DFT results

According to r2SCAN+U, MnCeBa2O5 (P21/c) has a B_0 of 81 GPa.
According to r2SCAN+rVV10, zinc blende CdS (F-43m) has a B_0 of 63 GPa. Experimentally, CdS (P63mc) has a bulk modulus of 62 GPa.